[DFT (r2SCAN)] InAlS2 [I4/mcm], neutral Al interstitial, 32-atom cell, from the pure elements: defect formation energy = 2.66 eV
[PET-OMAD-S (machine-learned potential)] (10-10) Mg3RhCu2 surface [P-3m1], 7.6 Å film: surface energy per unit area = 1.21 J/m^2
[DFT (r2SCAN)] YRuAl11 [P-1], neutral Y-on-Al antisite (next to 10 Al), 26-atom cell, from the pure elements: defect formation energy = 0.96 eV
[TM] MgLaCd [Cmcm]: density of states N(E) averaged over approximately EF ± 0.4 eV = 0.696 states/eV per atom
[hybrid DFT (HSE06)] (010) In3Ga2As4Sb surface [Cm], 8.5 Å film: calculated band-gap energy = 1.57 eV
[HISS] Y2Pd9Te [P4/mmm], Zr substituting for Y, 1 in 4: density of states N(E) averaged over approximately EF ± 0.4 eV = 0.309 states/eV per atom
[hybrid DFT (HSE06)] FeB2O4 [C2/c], Cu incorporated on the Fe sublattice (CuFe), 1 in 4 (remark: not the ground state; doubtful): calculated largest energy gap near the Fermi level = 1.767 eV
[r2SCAN+SOC] Sc4AsSb3 [Cmmm]: density of states N(E) averaged over approximately EF ± 0.4 eV = 0.166 states/eV per atom
[AM05] MgRuRhSi [F-43m], (110) surface, 10.5 Å film: calculated band-gap energy = 0.00 eV
[hybrid DFT (HSE06)] fluorite-type PtSn2, Au incorporated on the Pt sublattice (AuPt), 1 in 8: density of states N(E) averaged over approximately EF ± 0.4 eV = 0.309 states/eV per atom
[DFT-PBEsol] HgPbTe2 [P4/mmm]: K0 = 47 GPa
[r2SCAN+D4] (100) Na4OI2 surface [I4/mmm], 9.3 Å film: surface energy per unit area = 0.34 J/m^2
[hybrid DFT (HSE06)] (100) PbB2Se4 surface [I422], 7.4 Å film: electron affinity χ = 3.73 eV
[hybrid DFT (HSE06)] Ni5S5O3 [Cm]: density of states N(E) averaged over approximately EF ± 0.4 eV = 0.358 states/eV per atom
[DFT-PBEsol] CsKZnSn [P21/m], Sr incorporated on the Cs sublattice (SrCs), 1 in 8: unit cell dimension a = 6.477 Å, b lattice parameter = 6.206 Å, c lattice constant = 7.584 Å, ⟨d⟩ from the doped site to its 14 NNs = 3.904 Å, change in average atomic volume = -2.858 %
[OFR2] CuInS2 [Pna21] (remark: doubtful: it includes the strain energy of another functional's geometry): ΔHf = -0.58 eV/atom [measured: CuInS2 (I-42d): formation enthalpy = -221.7 kJ/mol]
[DFT (r2SCAN)] La4Y6PdPt3 [P1]: volume per atom = 28.6 Å^3/atom
[DFT (r2SCAN)] In3Ti2SnO6 [C2/m]: net magnetization = 0.12 Bohr magnetons per atom
[HISS] SnBiSbTe4, two-dimensional (2D) nanosheet: calculated largest energy gap near the Fermi level = 1.064 eV, calculated E_gap (HOMO-LUMO) = 1.064 eV
[DFT (r2SCAN)] (010) TiCo2NiSi2 surface [P21/m], 7.3 Å film: average distance from each atom to its closest neighbor = 2.275 Å, separation of the film's two opposite outermost atomic planes = 5.825 Å, minimum interatomic distance = 2.211 Å
[DFT (r2SCAN)] (100) InPS2Se2 surface [C2], 8.8 Å film: ionisation energy = 6.17 eV
[DFT-PBEsol] Hf4Cu4Sn2Si2AsP3 [Fmm2]: calculated band-gap energy = 0.00 eV
[hybrid DFT (HSE06)] ZrPtNi2Pd2 [Imm2]: ΔHf = -0.48 eV/atom
[MS1] Cs2RuCl2Br4 [I4/mmm], neutral Cl-site vacancy (VCl), 36-atom cell, from the pure elements (remark: doubtful: it includes the strain energy of another functional's geometry): defect formation energy = 1.66 eV
[B1WC] InSbS [C2/m], O incorporated on the S sublattice (OS), 1 in 12: calculated largest energy gap near the Fermi level = 1.588 eV, calculated E_gap (HOMO-LUMO) = 1.588 eV
[DFT-PBEsol] B8 AlAs, Co incorporated on the Al sublattice (CoAl), 1 in 18: ΔE_sub = 0.75 eV
[MS0] Mg2ZrRh [P4mm], neutral Mg-site vacancy (VMg) (12-fold site), 32-atom cell: density of states N(E) averaged over approximately EF ± 0.4 eV = 0.640 states/eV per atom
[optB88-vdW] Ir3Si [I4/mcm]: density of states N(E) averaged over approximately EF ± 0.4 eV = 0.584 states/eV per atom
[DFT (r2SCAN)] LiSrP [P-6m2], La substituting for Sr, 1 in 8: total spin moment ms of the cell = 1 Bohr magnetons, largest local magnetic moment (spin contribution) = 0.141 Bohr magnetons
[DFT-PBEsol] Mg7In2 [P-31m], neutral Mg on the In site (MgIn), 27-atom cell: density of states N(E) averaged over approximately EF ± 0.4 eV = 0.395 states/eV per atom
[EAM (force field)] ZrTaCo3Ni [R3m]: volume per atom = 13.3 Å^3/atom
[r2SCAN+SOC] (11-20) BaSrPtSi surface [R3m], 10.7 Å film (remark: doubtful: it includes the strain energy of another functional's geometry): surface energy per unit area = 0.62 J/m^2